DFT results

According to GW (G0W0 from LDA), cubic strontium hafnate (space group #221) (on the lattice of SrTiO3) has a calculated smallest direct gap of 6.160 eV. In the lab, SrHfO3 (Pnma) shows a band gap of 6.1 eV (film, spectroscopic ellipsometry).
According to PBE+U, CuInW2O8 (space group P2) (on the lattice of CuGaW2O8) has a calculated smallest direct gap of 1.100 eV.